First-principles data

| Formula | Space group | Functional | Remark | Result | experiment |
|---|---|---|---|---|---|
| γ′-gallium(II) selenide | - | r2SCAN with spin-orbit coupling | - | electronic band gap E_g at the r²SCAN+SOC level 1.30 eV | GaSe (phase not stated): band gap 2.09 eV (298 K) |
| LaPtSi | I41md | DFT-PBEsol | - | Allen–Dynes logarithmic average frequency 12.1 meV; London magnetic penetration depth of the defect-free crystal 93 nm; coherence length ξ of the defect-free superconductor 41 nm; superconducting gap variation over the Fermi surface 56 %; λ × mean-squared phonon energy 219 meV² | - |
| potassium pentafluoroaluminate | P4/mmm | r2SCAN+rVV10 | - | mass per unit volume 2.66 g/cm^3; atomisation energy per atom 4.81 eV atom⁻¹ | K2AlF5 (K2AlF5-3, orthorhombic Pbcn): density 2.97 g/cm³ (single crystal, 293 K, X-ray density, single-crystal X-ray diffraction) |
| brannerite-type CdV2O6 | C2/m | r2SCAN+rVV10 | - | ΔE_f -2.3 eV atom⁻¹ | - |
| Ga26Na8N25 | P3m1 | DFT-r2SCAN | - | intraband plasma frequency maximised over crystal directions 2.97 eV; root mean square Fermi velocity 6.71 10⁵ m/s; resistivity–mean free path product 62.5 10⁻¹⁶ Ω m²; (ρλ)_min (best transport axis) 41.7 10⁻¹⁶ Ω m²; current spin polarization P (majority minus minority) 0.0 % | - |
| α-aluminum trifluoride | - | DFT-r2SCAN | without LO-TO splitting | highest optical phonon frequency at Γ 700 cm-1 | - |
| Al3Be2Y | P6/mmm | DFT-r2SCAN | - | average volume per atom 16 Å3/atom | - |
| SrPbO2 | P21/m | rev-vdW-DF2 | - | ΔE_f -2.0 eV atom⁻¹ | - |
| CdCaLi | Pnma | DFT-PBEsol | - | mass per unit volume 3.56 g/cm^3; DOS at E_F 0.71 per eV per atom | - |
| ZrSc2S4 | Cmmm | DFT-PBEsol | - | mass per unit volume 3.86 g/cm^3; DOS at E_F 0.43 per eV per atom | - |
| dimolybdenum carbide | P-31m | anisotropic Eliashberg theory in PBEsol | - | superconducting transition temperature from anisotropic Eliashberg theory 10.9 K | Mo2C (Pbcn): superconducting temperature 3.2 K (by magnetisation measurements, on a powder) |
| AuPO4 | C2/c | r2SCAN+rVV10 | - | magnetic moment per atom 0.0 μ_B/atom | - |